First-principles data

Calculations on Mg6Mn16Ge6Si in Fm-3m with GGA-PBE yield a V/N of 14.6 Å³/atom.
Calculations on an atomically thin sheet of silicon monophosphide with PBE0@PBE yield a theoretical electronic band gap of 3.16 eV.
With GGA-PBE, we obtain for SrC2N2S2 in C2/c (remark: doubtful) an effective mass of electrons of 1.67 m_e.
Calculations on Hf2Nb3C2N3 in C2/m with PET-OMat-S (machine-learned potential) (remark: without LO-TO splitting) yield a highest optical phonon frequency at Γ of 621 cm-1.
With GLLB-SC, we obtain for Ge2Sb2Se2Te3 in Cm (+4.5% biaxial strain in the (001) plane) a theoretical minimum direct energy gap of 0.498 eV.
Calculations on 2H-tungsten(IV) selenide in P6_3/mmc (+1.5% biaxial strain in the (0001) plane) with LDA yield an effective mass of electrons of 0.50 m_e.
With GGA-PBEsol, we obtain for ferroelectric orthorhombic hafnium(IV) oxide (+2.4% biaxial strain in the (001) plane, other dimensions held) a theoretical electronic band gap of 4.30 eV. Experimentally, unstrained HfO2 (monoclinic, P21/c) has a band gap of 5.7 eV.
With WC, we obtain for Pb2Au3Sb3O8 in R32 a mean density of states in a window of roughly ±0.4 eV centred on E_F of 0.378 states/eV per atom.
Calculations on In2Al3NAs4 in Cm with GGA-PBE (remark: without LO-TO splitting) yield a highest optical phonon frequency at Γ of 645 cm-1.
Calculations on EuCdSTe in R3m with SCAN yield a magnetization M of 1.75 Bohr magnetons per atom.
Calculations on GaAl4PAs4 in R3m (+1% biaxial strain in the (0001) plane) with r²SCAN yield a theoretical minimum direct energy gap of 1.752 eV.
With GGA-PBEsol, we obtain for GaPNSb in P3m1 (on the lattice of GaBNSb) an average nearest-neighbor distance of 1.972 angstrom and an average first-shell bond length around the P site of 1.716 angstrom.
Calculations on ScIn2AlO6 in P-6m2 with r2SCAN+rVV10 yield a formation energy of -2.70 eV atom⁻¹.
Calculations on hafnium(IV) silicate in R-3m with GGA-PBE yield a theoretical minimum direct energy gap of 4.755 eV.
With HSE06@PBE, we obtain for alpha-trisilicon tetranitride in P31c a theoretical electronic band gap of 6.10 eV. In experiments on Si3N4 (P31c), the optical gap is 5.6 eV (powder, diffuse reflectance edge).
Calculations on Heusler LiAg2Sn in Fm-3m with r²SCAN yield a V/N of 18.1 Å³/atom. When it is measured, the volume is 17.90 Å³/atom (293 K, diffraction).
With CHGNet 0.3.0 (machine-learned potential), we obtain for NaLiMn3O6 in C2 a V/N of 11.3 Å³/atom.
Calculations on MgCd5Te6 in P3m1 with GGA-PBEsol yield a V/N of 34.1 Å³/atom.
With LDA, we obtain for ordered Al0.75In0.25N in Pm-3m (-1% uniaxial strain along [110]) a lowest optical phonon frequency at Γ (imaginary shown as negative) of 180.7 cm-1.
Calculations on zinc-blende cadmium(II) telluride (+1% uniaxial strain along [111], other dimensions held) with WC yield a total energy per atom referenced to zero strain of 0.674 meV per atom and a longitudinal stress in uniaxial tension (+) or compression (−) of 0.681 GPa.
Calculations on In3Sb in Pmm2 (-2.4% biaxial strain in the (100) plane) with LDA yield a V/N of 24.5 Å³/atom.
Calculations on rock-salt sodium bromide (at 1.5 GPa) with GGA-PBEsol yield a V/N of 24.5 Å³/atom. When NaBr (Fm-3m) at ambient pressure is measured, the volume is 26.64 Å³/atom (diffraction).
Calculations on Sn2Ge2SeS in P4mm with LDA yield a formation energy of -0.08 eV atom⁻¹.
Calculations on RbBiO2 in R-3m with SevenNet-l3i5 (machine-learned potential) (remark: without LO-TO splitting) yield a highest optical phonon frequency at Γ of 371 cm-1.
With r²SCAN, we obtain for hexagonal YGaO3 in P6_3cm a Voigt–Reuss–Hill shear modulus of 80.15 GPa, a Young's modulus (Voigt–Reuss–Hill average) of 208.4 GPa, a C11 of 239.2 GPa, a C12 of 111.0 GPa, a C13 of 144.4 GPa and a C33 of 317.5 GPa.
With GGA-PBEsol, we obtain for klockmannite cupric selenide (+2% biaxial strain in the (0001) plane) a mean density of states in a window of roughly ±0.4 eV centred on E_F of 0.372 states/eV per atom, a total energy per atom referenced to zero strain of 9.377 meV per atom and a ⟨σ_∥⟩ (tension positive) of 3.790 GPa.
Calculations on NiInSn in F-43m with r²SCAN yield a V/N of 19.6 Å³/atom.
With PET-OMAD-S (machine-learned potential), we obtain for ordered Ti1.5Hf1.5N4 in Imm2 (remark: without LO-TO splitting) a highest optical phonon frequency at Γ of 828 cm-1.
Calculations on W2MoSi6 in C222 (+0.5% biaxial strain in the (001) plane) with PBE0 (remark: doubtful: it includes the strain energy of another functional's geometry) yield a total energy per atom referenced to zero strain of 1.497 meV per atom.
With BLYP, we obtain for C16 Zr2Ni a V/N of 19.1 Å³/atom. Measurements on Zr2Ni (I4/mcm) find a volume of 18.47 Å³/atom (diffraction).
With GGA-PBE, we obtain for Pb2SnTiO6 in Pmm2 a longest Ti–neighbour distance in the first coordination sphere of 1.736 angstrom.
Calculations on hcp cobalt metal in P6_3/mmc with GGA-PBEsol yield a mean density of states in a window of roughly ±0.2 eV centred on E_F of 0.845 states/eV per atom, an electron spin polarization in an energy window around E_F of -61.28 % and a maximum local spin moment of 1.645 μ_B. Measurements on Co (P63/mmc) find an ordered moment of 1.71 μB (powder, for Co).